Computed values

PET-OMat-S (machine-learned potential) run on HfZrN2 (space group Fdd2) finished: shear modulus (Hill average) = 141.6 GPa, Young's modulus (Hill average) = 354.2 GPa, highest zone-centre vibration of the computed cell = 626.1 cm⁻¹, energy relative to the P-6m2 order = 0.612 meV/atom, Poisson's ratio (Hill average) = 0.251, longitudinal speed of sound in a polycrystal = 6.412 km/s
PBE+D3(BJ) run on SnSSe (space group P2/m, monoclinic), uniaxial strain ε = +2% along [001] finished: volume = 24.3 Å³ per atom
r2SCAN+D4 run on InGaCuO4 (space group R3m, rhombohedral) finished: magnetic moment = 0.14 μB per atom
PET-MAD-S 1.6 (machine-learned potential) run on KLi2BN2 (space group I4/mmm, tetragonal), +1% equibiaxial strain in (110) finished: volume = 11.8 Å³ per atom
PBE run on Sc2InAl3N6 (space group Amm2, orthorhombic), +2% biaxial (001) strain at constant perpendicular cell length (remark: doubtful) finished: longest distance from Al to its first shell of neighbours = 2.243 Å
PBEsol run on LaCo2As2 (space group I4/mmm, tetragonal), +3% biaxial (001) strain at constant perpendicular cell length finished: mean distance to the nearest neighbour = 2.540 Å, shortest distance from As to its first shell of neighbours = 2.358 Å, longest distance from As to its first shell of neighbours = 2.358 Å
r2SCAN run on BaSnO2 (space group P4mm, tetragonal), -0.75% equibiaxial strain in (001) finished: volume = 18.7 Å³ per atom
LDA run on Ni2GeSi (space group P21/m), at 7.5 GPa finished: density of states within about 0.2 eV of the Fermi level = 0.268 states/eV per atom
rSCAN run on Y2PCl3 (space group P4/mmm), +1.5% biaxial strain in the (100) plane (remark: doubtful) finished: density of states within about 0.2 eV of the Fermi level = 0.172 states/eV per atom
PBEsol run on 1T-PdTe2 (remark: without LO-TO splitting) finished: highest zone-center phonon = 185 cm⁻¹
r2SCAN run on Al2SbAs (space group P-4m2, tetragonal) finished: computed band gap = 1.05 eV
MACE-MPA-0 (machine-learned potential) run on MoNi (space group P4/mmm), +1.6% biaxial strain in the (001) plane (remark: without LO-TO splitting) finished: highest zone-center phonon = 189 cm⁻¹
HSE06@PBE run on Zn2GaIn3O8 (space group R-3m, rhombohedral), -1.2% equibiaxial strain in (0001) finished: computed smallest direct gap = 3.108 eV
r2SCAN run on Ti2Nb3N5 (space group R-3m, rhombohedral) finished: lattice constant a = 3.049 Å, lattice constant c = 38.12 Å, density = 7.215 g/cm³, mean distance to the nearest neighbour = 2.151 Å
revPBE run on Al2PAs (space group R-3m) finished: volume = 17.7 Å³ per atom
r2SCAN run on Ga4PAsSb2 (space group I-4, tetragonal) finished: hole mass (harmonic mean over directions) = 0.144 m_e
PBEsol run on beta-PbF2, -3% equibiaxial strain in (111) finished: lowest optical phonon at the zone centre (negative if imaginary) = 109.5 cm⁻¹, mean electronic relative permittivity = 3.433, long-wavelength refractive index (mean over directions) = 1.853, birefringence (extraordinary less ordinary index) = -0.011; vs measured: unstrained PbF2 (CaF2 type, Fm-3m): refractive index 1.767 (at 589 nm); unstrained PbF2 (fluorite, Fm-3m): electronic permittivity 2.9 (approximate value)
r2SCAN run on GaAlO3 (space group Pm-3m, cubic) finished: formation energy = -1.69 eV per atom
PBE run on BiNbS2Se2, 2D sheet, biaxially strained in plane by +1.5% finished: ionization energy = 5.82 eV
HSE06@PBE run on gamma-P3N5, -3.6% biaxial (001) strain at constant perpendicular cell length finished: computed smallest direct gap = 4.510 eV
r2SCAN run on anti-NiAs-type NbN, initial structure: P63/mmc finished: elastic Debye temperature = 764.8 K; vs measured: NbN (hexagonal epsilon-NbN, P63/mmc): Debye temperature 738 K (ceramic, 300 K, from elastic constants, ultrasonic interferometry)
r2SCAN run on Mg2Cd2ZnHgTe6 (space group C2, monoclinic), +1% equibiaxial strain in (100) finished: longest distance from Cd to its first shell of neighbours = 2.844 Å, strain normal to the (100) plane = -1.310 %
PBE+D3(BJ) run on BiAlO3 (space group R3m, rhombohedral), +3% biaxial (0001) strain at constant perpendicular cell length finished: hole mass (harmonic mean over directions) = 1.411 m_e, energy relative to the unstrained cell = 21.13 meV/atom, mean in-plane stress, positive in tension = 9.793 GPa
r2SCAN+rVV10 run on MnPtAgSn (space group F-43m, cubic) finished: magnetic moment = 1.07 μB per atom